DFT results

[DFT-HSE06] cubic HfO2 (Fm-3m), at 8 GPa: computed smallest direct gap = 5.516 eV; vs experiment: HfO2 (monoclinic, P21/c) at ambient pressure: smallest direct gap 5.61 eV (powder, 300 K, diffuse reflectance)
[PET-OMAD-S (machine-learned potential)] IrSrBaO4 (I4mm), +3% shear strain between [100] and [001]: strain energy per atom = 1.947 meV/atom, stress in shear = 1.490 GPa
[WC] Al2Hf4CN (P-3m1): D(E) averaged from about 0.2 eV below to about 0.2 eV above E_F = 0.350 states/eV per atom
[DFT-PBEsol] ZnF2 (P6_222): mass per unit volume = 2.538 g/cm^3, mean nearest-neighbour (NN) spacing = 1.900 Å, lattice parameter a = 5.967 Å, unit-cell parameter c = 6.580 Å, average of the 4 shortest interatomic distances from the Zn site = 1.900 Å; vs experiment: ZnF2 (tetragonal, P42/mnm): density 4.95 g/cm³
[PET-OMat-S (machine-learned potential)] Na2LiScCl6 (Fm-3m): formation energy = -2.01 eV atom⁻¹
[PET-OMAD-S (machine-learned potential)] SnPbF4 (C222_1), -2% biaxial strain in the (010) plane: strain energy per atom = 4.119 meV/atom, average in-plane stress (tensile positive) = -1.978 GPa
[DFT-r2SCAN] WTiCN (R3m): mean atomic volume = 10.1 Å³/atom
[DFT-PBEsol] SnTiPb2O6 (I4mm): lowest q = 0 optical phonon frequency ν_opt (minus sign if imaginary) = -68.87 cm^-1
[DFT-PBE] Pb3C2Ge (I-4m2): D(E) averaged from about 0.2 eV below to about 0.2 eV above E_F = 0.249 states/eV per atom
[GW (G0W0 from PBE)] InAl2BP4 (P3m1): computed smallest direct gap = 0.812 eV
[rev-vdW-DF2] As2Se5 (Fdd2) (remark: doubtful: it relaxed to a cell whose proportions differ from the given one's by over 8%): lowest q = 0 optical phonon frequency ν_opt (minus sign if imaginary) = 13.68 cm^-1
[DFT-PBE] half-Heusler BiPdY (F-43m) (remark: without LO-TO splitting): top zone-centre optical mode = 153 cm^-1
[PET-MAD-S 1.6 (machine-learned potential)] Cd3Pd (Pm-3m): formation energy = -0.24 eV atom⁻¹
[WC] α-HFeO2: computed VBM–CBM gap = 0.40 eV
[DFT-r2SCAN] MgSiN2 (P3m1): G_H = 90.95 GPa, Hill Young's modulus E_H = 230.2 GPa, elastic stiffness constant C11 = 318.3 GPa, elastic stiffness constant C12 = 111.7 GPa, elastic stiffness constant C13 = 69.14 GPa; vs experiment: MgSiN2 (Pna21): shear modulus 113 GPa (powder), Young's modulus 281 GPa (powder)
[DFT-PBE] Ga5VTi (Pmc2_1), -1% biaxial strain in the (010) plane: D(E) averaged from about 0.4 eV below to about 0.4 eV above E_F = 0.509 states/eV per atom, strain energy per atom = 2.628 meV/atom, average in-plane stress (tensile positive) = -2.483 GPa
[optB88-vdW] AuYNa2Cl6 (Fm-3m), at 4 GPa: computed smallest direct gap = 2.312 eV
[DFT-PBE] Ni3ErP2 (P6/mmm): mean atomic volume = 13.5 Å³/atom
[DFT-PBEsol] ZnPtY2 (P4/mmm), -0.5% biaxial strain in the (001) plane: mean atomic volume = 21.1 Å³/atom
[MACE-MPA-0 (machine-learned potential)] SnHfPb2O6 (I4/m) (remark: without LO-TO splitting): top zone-centre optical mode = 722 cm^-1
[HSE06@PBE] wurtzite GaN (P63mc), -1.5% biaxial strain in the (11-20) plane: computed VBM–CBM gap = 3.08 eV; vs experiment: unstrained GaN (P63mc): band gap 3.39 eV (300 K)
[HSE06@PBE] Pb2HfZrO6 (P4/mmm), at 3 GPa: computed VBM–CBM gap = 3.51 eV
[DFT-PBEsol] TiGe2O6 (C2): mean atomic volume = 15.2 Å³/atom
[PET-OMAD-S+D3(BJ) (machine-learned potential)] Al4TeSeS2 (P3m1): formation energy = -0.60 eV atom⁻¹
[DFT-PBEsol] L12 Zn3Ti (Pm-3m): D(E) averaged from about 0.2 eV below to about 0.2 eV above E_F = 0.774 states/eV per atom, average Fermi velocity = 3.589 10⁵ m/s
[HSE06@PBE] cubic PbCsF3 (Pm-3m), -1% uniaxial strain along [111]: computed VBM–CBM gap = 3.25 eV
[DFT-PBEsol] In5P4Sb (I-4): harmonic average of the effective mass of holes over crystal directions = 0.069 mₑ
[r2SCAN+D3(BJ)] Na2Ag2SeTe (P4mm): lowest q = 0 optical phonon frequency ν_opt (minus sign if imaginary) = 52.27 cm^-1
[HSE06@PBE] In3Ru (P4_2/mnm), +3% uniaxial strain along [001]: computed VBM–CBM gap = 0.69 eV
[PBE+U] FeCsPO4 (Pna2_1): formation energy = -2.45 eV atom⁻¹
[DFT-PBE] Cu2Sb-type Mn2Sb: mean atomic volume = 16.6 Å³/atom; vs experiment: volume 18.17 Å³/atom (diffraction)
[SevenNet-0 (machine-learned potential)] CuMgO2 (P-6m2): mean atomic volume = 11.3 Å³/atom